DFT results

trigonal Ni2BaAs2 [P-3m1]
functional: PBEsol
phonon-limited resistivity at 300 K: 20 μΩ cm
measured: Ni2BaAs2 (I4/mmm): resistivity 70 μΩ cm (in the basal plane, 295 K, four-probe)